Calculated properties

| compound | space group | case | theory | remark | highest zone-center phonon [cm-1] | measured |
|---|---|---|---|---|---|---|
| MoSi$_{6}$W$_{2}$ | C222 | (001) in-plane biaxial strain of -1% | PET-OMAD-S+D3(BJ) (machine-learned potential) | without LO-TO splitting | 433 | - |
| delafossite CuO$_{2}$Rh | R$\bar{3}$m | (0001) in-plane biaxial strain of +2.4% | PET-OMAD-S (machine-learned potential) | without LO-TO splitting | 695 | - |
| ε-InSe | - | (0001) in-plane biaxial strain of -1.5% | PBE+D3(BJ) | without LO-TO splitting | 231 | unstrained InSe (P-6m2): highest zone-centre phonon 226 cm⁻¹ (Raman scattering) |
| Ge$_{2}$Ni$_{3}$PtSi$_{2}$ | Pm | - | MACE-MPA-0 (machine-learned potential) | without LO-TO splitting | 365 | - |
| Pb$_{4}$S$_{3}$Te$_{5}$Zn$_{4}$ | P3m1 | - | MACE-MPA-0 (machine-learned potential) | without LO-TO splitting | 255 | - |
| Hf2Sn2S7Se | Cm | - | SevenNet-0 (machine-learned potential) | without LO-TO splitting | 299 | - |
| wurtzite InP | - | - | PBEsol+D3(BJ) | without LO-TO splitting | 340 | InP (zinc blende (B3), F-43m): highest zone-centre phonon 306.9 cm⁻¹ (confocal micro-Raman) |
| layered hexagonal AlN | - | (10$\bar{1}$0) in-plane biaxial strain of +1.5% | PBE | without LO-TO splitting | 674 | AlN (F-43m): highest zone-centre phonon 646 cm⁻¹ (film, infrared spectroscopic ellipsometry) |
| CdK$_{2}$O$_{6}$Se$_{2}$ | R$\bar{3}$m | (0001) in-plane biaxial strain of -1% | PBE | without LO-TO splitting | 781 | - |
| AgAl$_{2}$Cu$_{5}$ | R$\bar{3}$m | - | EAM (force field) | without LO-TO splitting | 261 | - |
| GaN$_{3}$Sc$_{2}$ | I4/mmm | -1.2% [001] uniaxial strain | PET-OMat-S (machine-learned potential) | without LO-TO splitting | 670 | - |
| Ge$_{3}$Si$_{5}$ | Amm2 | (001) in-plane biaxial strain of +4.5% | LDA | without LO-TO splitting | 454 | - |